- C15 CaAl2 [Fd-3m]: revPBE incompressibility 54 GPa [expt.: bulk modulus = 47 GPa]
- CaV2O6 [C2/m]: r2SCAN+D3 (remark: of the electrons alone, at long wavelengths) refractive index n 1.97, linear birefringence 0.243
- MgIn2S4 [Imma]: r2SCAN+rVV10 cohesion energy 3.83 eV/atom
- β-LiAl: LDA V/N 15.2 Å^3/atom
- ulexite (NaCaB5O6(OH)6·5H2O): AM05 effective isotropic shear modulus μ 20.9 GPa, orientation-averaged Young's modulus 52.5 GPa, isotropic Poisson ratio ν 0.256, elastic modulus C11 78.9 GPa, elastic modulus C12 14.9 GPa, elastic modulus C13 16.8 GPa
- La2Zr2O7 [Fd-3m]: RPBE incompressibility 146 GPa [expt.: bulk modulus = 168 GPa (powder, synchrotron XRD in a diamond anvil cell)]
- NaMgF3 [Pnma]: PBE computed E_gap 6.74 eV
- δ-Er2S3: rev-vdW-DF2 V/N 22.8 Å^3/atom [expt.: volume = 22.95 Å³/atom (diffraction)]
- layered LiCoO2 [R-3m], on the r2SCAN+U structure: HISS computed minimum direct band gap 5.46 eV
- BaIn2O4 [P2_1/c]: PBEsol lattice constant a 10.401 Å, lattice parameter b 5.834 Å, lattice parameter c 14.413 Å, lattice parameter β 109.92 deg
- n = 2 Ruddlesden–Popper Sr3Ti2O7: BLYP computed E_gap 1.88 eV [expt.: band gap = 3.44 eV (powder, 295 K, diffuse reflectance)]
- eulytite-type Bi4Ge3O12, single point on the r2SCAN geometry: PBEsol-1/2 computed minimum direct band gap 5.37 eV [expt.: band gap = 4.1 eV (eulytite, 298 K, approximate value)]
- CoF2 [P4_2/mnm]: r²SCAN V/N 11.6 Å^3/atom [expt.: volume = 11.68 Å³/atom (293 K, diffraction)]
- matlockite-type PbBrF: optB88-vdW formation enthalpy -1.79 eV/atom
- FeB-type YNi [Pnma]: optB86b-vdW formation enthalpy -0.47 eV/atom
- Heusler-type Mn3Si: RPBE Mn spin magnetic moment ms 2.60 Bohr magnetons [expt.: ordered moment = 1.72 μB (DO3, for Mn, B site)]
- chalcopyrite AgFeSe2 [I-42d]: PBE+D3 (remark: in its own antiferromagnetic order) magnetic moment per atom 0.00 μ_B/atom
- BaNiF4 [Cmc2_1]: PBE+D3 (remark: in its own antiferromagnetic order) magnetic moment per atom 0.00 μ_B/atom
- CaSnO3 [Pnma]: RPBE computed minimum direct band gap 2.29 eV
- delafossite CuGaO2: revPBE computed E_gap 0.68 eV [expt.: band gap = 2.55 eV (powder, optical absorption)]
- CdI2-type TiCl2 [P-3m1]: rVV10 lattice constant a 3.465 Å, lattice parameter c 6.046 Å [expt.: a = 3.561, c = 5.875 Å]
- alpha-NiS [P63/mmc]: r2SCAN+D4 Ni spin magnetic moment ms 1.19 Bohr magnetons [expt.: ordered moment = 1.5 μB (B8 (NiAs type), for Ni, at 0 K)]
- Fe2Ge3 [P-4c2]: revPBE+D3 formation enthalpy -0.25 eV/atom
- TlCl [Pm-3m], geometry from r2SCAN plus rVV10 nonlocal correlation: r2SCAN+rVV10 with independent particles and HSE06's gap, where absorption reaches 1 per μm computed optical band gap energy 2.75 eV [expt.: band gap = 3.25 eV (CsCl structure, 4.2 K, indirect, X6+ to R6-)]
- D024 TiPd3: B3LYP formation enthalpy -0.71 eV/atom [expt.: formation enthalpy = -260 kJ/mol]
- LiSrBO3 [P2_1/c]: vdW-DF2 V/N 12.4 Å^3/atom [expt.: volume = 11.64 Å³/atom (diffraction)]
- BiTeI [P3m1]: vdW-DF-cx (remark: without LO-TO splitting) top zone-centre optical mode 151 cm⁻¹ [expt.: highest zone-centre phonon = 150 cm⁻¹ (trigonal layered ambient-pressure phase, single crystal, polarised Raman spectroscopy)]
- YNiC2 [Amm2]: optB86b-vdW P-wave velocity 7.12 km s⁻¹, shear-wave speed 4.14 km s⁻¹, Debye temperature (ΘD) 592 K [expt.: YNiC2 (Cm): Debye temperature = 582 K (calorimetric, relaxation calorimetry)]
- rhombohedral NdAlO3: r2SCAN+rVV10 V/N 10.5 Å^3/atom [expt.: volume = 10.69 Å³/atom (diffraction)]
- CaCu5-type LaNi5: r2SCANh lattice constant a 4.968 Å, lattice parameter c 3.931 Å [expt.: a = 5.017, c = 3.977 Å (CaCu5 type, 298 K)]
- Cs2HgSn3S8 [P2_12_12_1], geometry from r2SCAN plus rVV10 nonlocal correlation: DD-r2SCANH with spin-orbit coupling computed E_gap 3.26 eV [expt.: band gap = 2.72 eV (orthorhombic)]
- KEuPSe4 [P2_1/m]: optB88-vdW magnetic moment per atom 0.99 μ_B/atom